crystal  symmetry  case  method  remark  highest Γ-point phonon frequency [cm-1]  lab value
TiCuCoAl  P4mm, tetragonal  -  PET-OMat-S (machine-learned potential)  without LO-TO splitting  309  -
AgAl  P2/m, monoclinic  -  PBEsol  without LO-TO splitting  269  -
CaGaSiH  P3m1  -  PBEsol  without LO-TO splitting  1153  -
hexagonal InGaO3  P6_3/mmc, hexagonal  -1.6% uniaxial strain along [0001]  PBEsol  without LO-TO splitting  668  -
BN  F-43m  -4.5% biaxial strain in the (001) plane  GFN1-xTB (tight binding)  without LO-TO splitting  1091  unstrained BN (zinc blende (cubic), F-43m): highest zone-centre phonon = 1056 cm⁻¹ (Raman scattering)
2H-SnS2  P-3m1  +1% biaxial strain in the (0001) plane  PBE+D3(BJ)  without LO-TO splitting  325  unstrained SnS2 (P-3m1): highest zone-centre phonon = 339 cm⁻¹ (single crystal, room-temperature far-infrared reflectivity)
zincblende boron arsenide  -  +3% biaxial strain in the (001) plane  PBEsol  without LO-TO splitting  667  unstrained BAs (zinc blende, F-43m): highest zone-centre phonon = 698 cm⁻¹ (single crystal, 294 K, Raman spectroscopy)
rock-salt NbC  Fm-3m  -1.2% uniaxial strain along [110]  PBEsol  without LO-TO splitting  555  unstrained NbC (Fm-3m): zone-centre TO phonon = 17 THz, or 567 cm⁻¹ (zone-centre optical mode, TO and LO not distinguished)
KTaO3 (KTO)  Pm-3m, cubic  at 4 GPa  PET-OMAD-S (machine-learned potential)  without LO-TO splitting  554  KTaO3 (Pm-3m) at ambient pressure: highest zone-centre phonon = 543 cm⁻¹ (powder, 300 K, infrared reflectivity)
RuWMo2  Fm-3m, cubic  -  r2SCAN  without LO-TO splitting  183  -
rutile-type osmium dioxide  -  at 2.5 GPa  PBEsol  without LO-TO splitting  755  OsO2 (P42/mnm) at ambient pressure: highest zone-centre phonon = 725 cm⁻¹ (single crystal, 295 K, Raman)
AlBPSb  P3m1  -  r2SCAN  without LO-TO splitting  657  -
RhNiAl2  P4/mmm, tetragonal  -  PBE  without LO-TO splitting  385  -
rocksalt yttrium monoselenide  Fm-3m, cubic  -  PET-OMAD-S (machine-learned potential)  without LO-TO splitting  208  -
LiPt  P-6m2, hexagonal  -  PBEsol  without LO-TO splitting  442  -
rock-salt CsF  Fm-3m  -  PBEsol  without LO-TO splitting  115  CsF (Fm-3m): highest zone-centre phonon = 127 cm⁻¹ (film, far-infrared transmission)
diamond (carbon)  -  -2% biaxial strain in the (001) plane  PBEsol  without LO-TO splitting  1356  unstrained C (diamond, Fd-3m): highest zone-centre phonon = 1332 cm⁻¹ (single crystal, T2g, Raman)
YSc2AlN4  Cmmm, orthorhombic  -  PBEsol  without LO-TO splitting  636  -
perovskite KMgF3  Pm-3m  -  vdW-DF-cx  without LO-TO splitting  446  highest zone-centre phonon = 498 cm⁻¹ (cubic perovskite, highest of three infrared-active f1u modes, infrared absorption)
rock-salt BaO  Fm-3m  at 3 GPa  PET-OMAD-S (machine-learned potential)  without LO-TO splitting  108  BaO (Fm-3m) at ambient pressure: highest zone-centre phonon = 146 cm⁻¹ (infrared TO mode)
ZrTiN2  P-6m2, hexagonal  on the lattice of ZrMoN2  PBEsol  doubtful; without LO-TO splitting  595  -
Al4P3As  P-4m2  -  PBEsol  without LO-TO splitting  456  -
AlB2-type yttrium diboride  P6/mmm, hexagonal  at 4 GPa  PBEsol  without LO-TO splitting  651  -
WC-type NbN  P-6m2  +2% biaxial strain in the (11-20) plane, other dimensions held  PET-OMAD-S (machine-learned potential)  without LO-TO splitting  489  -